- Al₂Ge₂Se₅ in P3̄m1, no. 164: rev-vdW-DF2 (remark: doubtful) DOS within ~0.2 eV of EF 0.040 states/eV per atom
- As₃In₄N in Cmmm, no. 65: DFT-PBE DOS within ~0.2 eV of EF 0.445 states/eV per atom
- HfTiN in Cmmm, -3% biaxial strain in the (010) plane: DFT-PBE DOS within ~0.2 eV of EF 0.483 states/eV per atom, strain energy per atom 35.45 meV/atom, average in-plane normal stress (+ tensile, − compressive) -13.96 GPa
- BiGeSbTe₄ in R3m, no. 160: DFT (LDA) (remark: doubtful) DOS within ~0.2 eV of EF 0.232 states/eV per atom
- Ag₂HN in R3m, no. 160: DFT (r2SCAN) DOS within ~0.2 eV of EF 0.154 states/eV per atom, mean Fermi speed 2.189 10⁵ m/s
- C₄NbTa₃ in Pmm2, no. 25: DFT (LDA) DOS within ~0.2 eV of EF 0.786 states/eV per atom
- ErAs in Fm-3m: MS2 DOS within ~0.2 eV of EF 3.503 states/eV per atom, mean Fermi speed 0.548 10⁵ m/s, spin polarization near EF -95.89 %, maximum site-projected spin moment 2.723 Bohr magnetons
- Ag₂Na₃ in P4/mmm, no. 123, applied [100]–[001] shear of +4.5%: DFT-PBE DOS within ~0.2 eV of EF 0.283 states/eV per atom
- Ni3Au3Sn2 in Pm, +1% biaxial strain in the (001) plane: DFT (r2SCAN) (remark: doubtful: the average over energy may be far from the value at the Fermi level itself, and can even change the other way) DOS within ~0.2 eV of EF 0.483 states/eV per atom
- CoGeNiSi in P2₁/m, no. 11, biaxial ε∥ = -1%, (010) plane: DFT-PBE DOS within ~0.2 eV of EF 0.353 states/eV per atom
- GePt₂Si in Pmc2₁, no. 26, uniaxial strain ∥ [100]: -0.8%: rVV10 DOS within ~0.2 eV of EF 0.237 states/eV per atom
- InB4As5 in R3m: DFT-PBE DOS within ~0.2 eV of EF 0.202 states/eV per atom
- Co3PdSi4 in R3: SCAN DOS within ~0.2 eV of EF 0.418 states/eV per atom
- IrSn₂ in Fm3̄m, no. 225, 1 GPa: optB88-vdW DOS within ~0.2 eV of EF 0.468 states/eV per atom, mean Fermi speed 7.165 10⁵ m/s
- InLa in Pm-3m, on the lattice of ThLa: DFT-PBEsol DOS within ~0.2 eV of EF 0.627 states/eV per atom, mean Fermi speed 3.505 10⁵ m/s, G_Hill 19.03 GPa, Young's modulus (Voigt–Reuss–Hill average) 49.12 GPa, elastic tensor component C11 50.35 GPa, elastic tensor component C12 33.51 GPa
- CuO₄Sn₃ in Pmm2, no. 25, in the CdSn₃O₄ lattice: DFT-PBEsol DOS within ~0.2 eV of EF 0.292 states/eV per atom
- silver indium telluride in R3m, no. 160, biaxial ε∥ = -2.4%, (112̄0) plane: AM05 DOS within ~0.2 eV of EF 0.435 states/eV per atom, mean Fermi speed 6.257 10⁵ m/s, strain energy per atom 5.165 meV/atom, average in-plane normal stress (+ tensile, − compressive) -1.425 GPa
- NaLiSc2Te4 in P4/mmm: rev-vdW-DF2 (remark: doubtful) DOS within ~0.2 eV of EF 0.190 states/eV per atom
- IrCoNi2Si4 in Pm, +3% biaxial strain in the (001) plane, other dimensions held: DFT (r2SCAN) DOS within ~0.2 eV of EF 0.348 states/eV per atom
- Si₂TaTi in Cmmm, no. 65, biaxial ε∥ = -0.8%, (010) plane: DFT-PBEsol DOS within ~0.2 eV of EF 0.503 states/eV per atom
- Hf4ZrN5 in R-3m: DFT-PBE DOS within ~0.2 eV of EF 0.305 states/eV per atom
- Co₃Fe₃Pt₂ in P4̄m2, no. 115: DFT-PBE DOS within ~0.2 eV of EF 0.978 states/eV per atom, spin polarization near EF -60.66 %, maximum site-projected spin moment 2.793 Bohr magnetons
- HfVS4 in P-3m1: rev-vdW-DF2 (remark: doubtful) DOS within ~0.2 eV of EF 0.278 states/eV per atom, spin polarization near EF 85.98 %
- nickel in Fm3̄m, no. 225: DFT-PBE DOS within ~0.2 eV of EF 1.687 states/eV per atom, mean Fermi speed 2.863 10⁵ m/s, spin polarization near EF -79.72 %, maximum site-projected spin moment 0.679 Bohr magnetons [expt.: ordered moment = 0.62 μB (for Ni, neutron scattering)]